{"formula": "ilmenite-type ZnGeO3", "xc": "r2SCAN", "cell volume per atom [Å³/atom]": 9.9}
{"formula": "CdMnTe2", "sg": "Pmm2", "case": "on the lattice of CdZnTe2", "xc": "r2SCAN+rVV10", "maximum local spin moment [Bohr magnetons]": 4.537}
{"formula": "Mg2AgZn2Hg", "sg": "C2/m", "xc": "HSE06", "density of states N(E) averaged over approximately EF ± 0.4 eV [states/eV per atom]": 0.229, "highest phonon frequency at q = 0 for the cell used in the calculation [cm^-1]": 245.3}
{"formula": "MgAu2GeO4", "sg": "I-4", "case": "on the lattice of MgAg2GeO4", "xc": "r2SCAN", "average nearest-neighbor distance [angstrom]": 1.936, "mean Au-site bond distance (CN = 4) [angstrom]": 2.396}
{"formula": "La3Ag2Al", "sg": "P-3m1", "xc": "PET-OMAD-S (machine-learned potential)", "cell volume per atom [Å³/atom]": 26.6}
{"formula": "Ga2GeTe", "sg": "I-42d", "xc": "HSEsol+SOC", "cell volume per atom [Å³/atom]": 25.9}
{"formula": "Pt2NiGa", "sg": "P4/mmm", "xc": "r2SCAN", "lowest optical phonon frequency at Γ (imaginary shown as negative) [cm^-1]": 72.56}
{"formula": "EuSb2O4I", "sg": "P4/mmm", "xc": "r2SCAN", "net magnetic moment μ [μ_B/atom]": 0.76}
{"formula": "Al4BSb5", "sg": "R3m", "xc": "LDA", "density of states N(E) averaged over approximately EF ± 0.2 eV [states/eV per atom]": 0.033}
{"formula": "Ge2IBr3", "sg": "P-3m1", "xc": "rVV10", "elastic modulus C44 [GPa]": 7.44, "highest phonon frequency at q = 0 for the cell used in the calculation [cm^-1]": 178.0, "ΔE_mix vs. P-3m1 GeI2 and P-3m1 GeBr2 [meV/atom]": 5.446, "isotropic Poisson ratio (VRH)": 0.286}
{"formula": "Hf3SeS2", "sg": "Cmcm", "xc": "PET-MAD-S 1.6 (machine-learned potential)", "cell volume per atom [Å³/atom]": 17.7}
{"formula": "LuMoO4F", "sg": "P-1", "xc": "PBEsol", "static k value": 8.1}
{"formula": "Zn2PBr", "sg": "P-4m2", "xc": "r2SCAN", "formation energy [eV per atom]": -0.60}
{"formula": "VNbCN", "sg": "R-3m", "xc": "PBEsol", "cell volume per atom [Å³/atom]": 9.8}
{"formula": "InGa2P3", "sg": "C222_1", "xc": "AM05", "calculated lowest direct bandgap [eV]": 1.379}
{"formula": "NiTeSe", "sg": "Pmn2_1", "case": "on the lattice of PdTeSe", "xc": "r2SCAN+SOC", "density of states N(E) averaged over approximately EF ± 0.2 eV [states/eV per atom]": 0.616}
{"formula": "MgTiTeO6", "sg": "P312", "xc": "PBEsol", "static k value": 17.4}
{"formula": "MgMnO2", "sg": "P4/mmm", "xc": "HSE12s", "remark": "not the ground state", "maximum local spin moment [Bohr magnetons]": 4.461}
{"formula": "BaZrAs2O8", "sg": "C2/m", "case": "on the lattice of BaTiAs2O8", "xc": "DD-r2SCANH", "calculated electronic band gap [eV]": 7.49}
{"formula": "Ni7Zn", "sg": "Fm-3m", "xc": "HSE06", "cell volume per atom [Å³/atom]": 11.3}
{"formula": "Ti2Rh", "sg": "I4/mmm", "case": "-3.6% biaxial strain in the (001) plane, other dimensions held", "xc": "LAK", "calculated electronic band gap [eV]": 0.00, "observed": "unstrained Ti2Rh (phase not stated): band gap = 0 eV (a metal, no gap)"}
{"formula": "Ta2O5", "sg": "C2/m", "case": "+2% biaxial strain in the (100) plane, other dimensions held", "xc": "HSE06+BSE", "lowest direct exciton binding energy [eV]": 0.731, "energy of the first bright exciton [eV]": 3.510, "refractive index at 589 nm including excitonic effects": 2.172, "observed": "unstrained Ta2O5 (phase not stated): refractive index = 2.28 (at 400 nm)"}
{"formula": "HRhS2", "sg": "Pmn21", "case": "-1% biaxial strain in the (010) plane", "xc": "r2SCAN+D3(BJ)", "cell volume per atom [Å³/atom]": 15.5}
{"formula": "Cd5ZnSe4Te2", "sg": "P3m1", "xc": "r2SCAN-L", "cell volume per atom [Å³/atom]": 30.2}
{"formula": "In2Al3AsP4", "sg": "R3m", "xc": "r2SCAN", "harmonic average of the effective mass of holes over crystal directions [m0]": 0.303}
{"formula": "W3Mo", "sg": "Immm", "xc": "r2SCAN", "density of states N(E) averaged over approximately EF ± 0.2 eV [states/eV per atom]": 0.440, "average Fermi velocity [10⁵ m/s]": 7.604, "directionally averaged bare plasma frequency [eV]": 7.451, "orientationally averaged ρλ figure of merit [10⁻¹⁶ Ω m²]": 8.445}
{"formula": "InGa3SbAs3", "sg": "Amm2", "case": "at 1 GPa", "xc": "r2SCAN", "unit-cell parameter a [angstrom]": 4.141, "lattice constant b [angstrom]": 8.300, "c [angstrom]": 11.75, "crystal density [g/cm3]": 5.516, "average nearest-neighbor distance [angstrom]": 2.483, "shortest Ga–neighbor distance in the first coordination shell [angstrom]": 2.438}
{"formula": "Sr4Sc4In3Ga", "sg": "I4mm", "case": "+1% uniaxial strain along [110]", "xc": "PBEsol", "density of states N(E) averaged over approximately EF ± 0.4 eV [states/eV per atom]": 0.769, "elastic strain energy [meV/atom]": 0.206, "uniaxial normal stress (compression negative) [GPa]": 0.443}
{"formula": "Al5AsSb4", "sg": "R3m", "xc": "MACE-MPA-0 (machine-learned potential)", "lowest optical phonon frequency at Γ (imaginary shown as negative) [cm^-1]": 37.94}
{"formula": "SrSnS3", "sg": "R-3c", "xc": "r2SCAN", "electron band mass [m0]": 0.72}
{"formula": "KTaO3", "sg": "R-3", "xc": "DSH", "calculated lowest direct bandgap [eV]": 7.848, "observed": "KTaO3 (Pm-3m): smallest direct gap = 4.15 eV (295 K, spectroscopic ellipsometry)"}
{"formula": "Zr2RuZn", "sg": "P4/mmm", "xc": "r2SCAN+rVV10", "cell volume per atom [Å³/atom]": 17.7}